Simulation summary

GGA-PBEsol run on Sr₃SeTe₂ [Immm] finished: calculated electronic band gap = 1.59 eV
AM05 run on indium gallium phosphide In₃GaP₄ [R3̄m] finished: calculated electronic band gap = 0.00 eV [measured: In0.75Ga0.25P (P63mc): band gap 1.6 eV (nanostructure, 10 K, photoluminescence assigned to band-to-band emission)]
HSE06+D3 run on ScBrI2 [C2/m] finished: calculated electronic band gap = 2.27 eV
HSE run on GaIn₂BAs₄ [P3m1] finished: calculated electronic band gap = 0.00 eV
r2SCAN+rVV10 run on MoAlOCl₄ [C2], with the lattice vectors of MoTlOCl₄ finished: calculated electronic band gap = 0.00 eV
HSE12s run on Ga₂AlBP₄ [R3m], (112̄0) plane strained biaxially by -2.25%, remaining dimensions unchanged finished: calculated electronic band gap = 1.48 eV
r²SCAN run on Zn₄GaAl intermetallic [Pmmm] finished: calculated electronic band gap = 0.00 eV
TPSS run on SrYNO [P4/mmm], with the lattice vectors of CaYNO (remark: doubtful: the gap is so narrow that the bands may be crossed or inverted) finished: calculated electronic band gap = 0.11 eV